| Compound | Space group | Case | Theory | Result | measured |
|---|---|---|---|---|---|
| Ca3Sc2N4 | C2/c | - | GGA-PBE | conduction-band effective mass 1.22 m_0 | - |
| NiAs-type PtSn | P63/mmc | - | PET-MAD-S 1.6 (machine-learned potential) | volume per atom 20.3 Å^3/atom | volume 19.91 Å³/atom (diffraction) |
| Ni3Al4 | C2/m | uniaxial strain ε = -0.8% along [100] | EAM (force field) | E_strain 0.370 meV atom⁻¹; stress along the uniaxial loading direction (positive for tension) -1.024 GPa | - |
| 4H-ZnS | P63mc | started as P63mc (form 2) | HSEsol | calculated minimum vertical band gap 3.285 eV | band gap 3.85 eV (4H) |